r2SCAN+rVV10 gives monoclinic AgIn₃K₂Se₆ in C2/c an a-axis length of 11.674 Å, a unit-cell parameter b of 11.668 Å, a c of 21.268 Å and a unit-cell angle β of 98.10 degrees.

GGA-PBEsol gives L10 HgPt an a-axis length of 2.976 Å and a c of 3.874 Å. In the lab, it shows a = 2.971, c = 3.825 Å (diffraction).

optB88-vdW gives hcp Ru an a-axis length of 2.724 Å and a c of 4.295 Å. In the lab, Ru (P63/mmc) shows a = 2.706, c = 4.282 Å (hcp, 293 K).

HSE gives BaHgSe2 in Pmc21 an a-axis length of 4.401 Å, a unit-cell parameter b of 15.061 Å and a c of 7.691 Å. Experimentally, it has a = 4.358, b = 14.881, c = 7.59 Å (153 K, diffraction, on the paper's own axes).